ordered In₀.₅Ga₀.₅ [C2/m, No. 12]; r²SCAN; ΔEf: 0.06 eV per atom
Cs₂LiLuAs₂ [Ibam, No. 72]; r2SCAN+rVV10; ΔEf: -0.98 eV per atom
K₂CaMgH₆ [Fm-3m, No. 225]; r²SCAN; ΔEf: -0.42 eV per atom
Na2BiPuO6 [R3]; r2SCAN+U; ΔEf: -2.00 eV per atom
RuSi64 [P-43m]; r²SCAN; ΔEf: 0.02 eV per atom
HfRu4Sn3 [I4/mmm]; r²SCAN; ΔEf: -0.36 eV per atom
Ni3Te4Se2 [C2/m]; r²SCAN; ΔEf: -0.23 eV per atom
RbNaSn₂Br₆ [R3, No. 146]; r2SCAN+rVV10; ΔEf: -1.22 eV per atom
Ca₃Pt₃CuAs₄ [Pmmm, No. 47]; r²SCAN; ΔEf: -0.94 eV per atom
BiGaZrO₅ [C2/c, No. 15]; r²SCAN; ΔEf: -2.37 eV per atom
U2N2Po [I4/mmm]; r²SCAN; ΔEf: -1.56 eV per atom
Y₆RuCu₅ [Cmmm, No. 65]; r²SCAN; ΔEf: -0.25 eV per atom
Zn2Al [P-3m1]; r²SCAN; ΔEf: 0.02 eV per atom
RbAcSnS₄ [P2₁/m, No. 11]; r2SCAN+rVV10; ΔEf: -1.51 eV per atom
SrRhAlSi₂ [I-4m2, No. 119]; r²SCAN; ΔEf: -0.66 eV per atom
α-molybdenum disilicide; r²SCAN; ΔEf: -0.47 eV per atom; vs observed: formation enthalpy = -132 kJ/mol (298 K, Knudsen effusion)
Sr2SnAsP [P21/m]; r2SCAN+rVV10; ΔEf: -0.98 eV per atom
BeSc₆Br₁₀ [P-1, No. 2]; r2SCAN+rVV10; ΔEf: -1.60 eV per atom
ordered SrSe₀.₅S₀.₅ [P4/mmm, No. 123]; r2SCAN+rVV10; ΔEf: -2.42 eV per atom
Sr₃Zn₃Al₂ [Cmcm, No. 63]; r²SCAN; ΔEf: -0.25 eV per atom
RhPtGe [F-43m, No. 216]; r²SCAN; ΔEf: -0.51 eV per atom
ZnVO₃ [P-1, No. 2]; r2SCAN+U; ΔEf: -2.16 eV per atom
MnTiTe₄ [P2/m, No. 10]; r2SCAN+rVV10; ΔEf: -0.59 eV per atom
Rb₃GdSb₂O₆ [P-3m1, No. 164]; r²SCAN; ΔEf: -2.13 eV per atom
La3NiSi3 [Imm2]; r²SCAN; ΔEf: -0.77 eV per atom
Fe₄O₃F₅ [Imm2, No. 44]; r2SCAN+U; ΔEf: -2.19 eV per atom
Mg₆MnRh₅ [Cmmm, No. 65]; r²SCAN; ΔEf: -0.44 eV per atom
Ba₂HfTiN₄ [P4mm, No. 99]; r²SCAN; ΔEf: -1.54 eV per atom
Cu₂AuF₈ [C2/m, No. 12]; r2SCAN+rVV10; ΔEf: -1.40 eV per atom
Zr₂Rh₂In [P4/mbm, No. 127]; r²SCAN; ΔEf: -0.79 eV per atom
Pr(SO₄)Cl [P2₁/c, No. 14]; r²SCAN; ΔEf: -2.39 eV per atom
Tc2SeS3 [P-1]; r2SCAN+rVV10; ΔEf: -0.71 eV per atom